compound & symmetry & case & functional & remark & result & expt. \\
\hline
cubic CsRbKSb & F$\bar{4}$3m, #216 & - & PET-OMat-S+D3(BJ) (machine-learned potential) & - & enthalpy of formation -0.41 eV per atom & - \\
β-zirconium monosilicide & Cmcm, #63 & +2% equibiaxial strain in (010) & r2SCAN & without LO-TO splitting & ω$_{max}$(Γ) 367 1/cm & - \\
Na2AcYTe2S2 & P2/m & - & r2SCAN & doubtful: the cell and its end members may not have kept one structure & energy of mixing ΔE$_{mix}$ (reference states: Na$_{2}$AcYS$_{4}$ and Na$_{2}$AcYTe$_{4}$, both in space group P2/m) 78.19 meV per atom & - \\
hexagonal Cu$_{2}$Si & P$\bar{6}$2m, #189 & - & HSE06 & - & D(E) averaged from about 0.2 eV below to about 0.2 eV above E$_{F}$ 0.177 states/eV per atom & - \\
rhombohedral ordered Ba$_{0.2}$Sr$_{0.8}$ & R$\bar{3}$m, #166 & - & r2SCAN & doubtful & electrical resistivity at 300 K 61.2 μΩ·cm & - \\
rock salt cadmium sulfide & Fm$\bar{3}$m, #225 & uniaxially strained by +3% along [001] & PET-OMAD-S (machine-learned potential) & - & strain energy per atom 5.312 meV per atom; uniaxial stress (+ tensile, − compressive) 2.732 GPa & - \\
BaSnSb2O8 & P-3m1 & - & SevenNet-0 (machine-learned potential) & without LO-TO splitting & ω$_{max}$(Γ) 873 1/cm & - \\
tetragonal ordered LaP$_{0.5}$Sb$_{0.5}$ & P4/mmm, #123 & keeping the La$_{2}$AsSb lattice & HSE06 & without LO-TO splitting & ω$_{max}$(Γ) 155 1/cm & - \\
orthorhombic copper zinc silicon sulfide & Pmn2$_{1}$, #31 & ε$_{biax}$ = +1.5% in the (001) plane, all other strains zero & r2SCAN & - & nearest-neighbor distance averaged over all atoms 2.216 Å; min. Cu–1NN distance 2.295 Å; largest Cu–ligand distance in the first coordination shell 2.336 Å & - \\
CoNiGe4 & R-3m & at 2.5 GPa & r2SCAN & - & a-axis lattice constant 3.954 Å; c 19.40 Å; crystal density 7.739 g/cm³; nearest-neighbor distance averaged over all atoms 2.406 Å; min. Co–1NN distance 2.394 Å; largest Co–ligand distance in the first coordination shell 2.412 Å & - \\
hexagonal Sc$_{3}$IrGa$_{5}$ & P$\bar{6}$2m, #189 & - & PBEsol & - & electrical resistivity at 300 K 26.7 μΩ·cm & - \\
cubic strontium fluoride & - & - & r2SCAN & - & cell volume per atom 16.2 A^3/atom & volume = 15.54 Å³/atom (diffraction) \\